As16 Cd4 Co1 In7 Sn4 in I4̄, no. 82 was studied in r2SCAN+rVV10, where its V/N equals 27.4 Å³ per atom.
Within r2SCAN+rVV10, Na4P2Se6 in Cmce is found to have a V/N of 25.5 Å³ per atom.
Within r2SCANh, As12 Ga15 Lu1 P4 in R3m, no. 160 is found to have a V/N of 22.5 Å³ per atom.
NiTiO3 in R3c was studied in r2SCAN+U, where its V/N equals 10.1 Å³ per atom. In experiments on NiTiO3 (R-3), the volume is 10.08 Å³/atom (diffraction).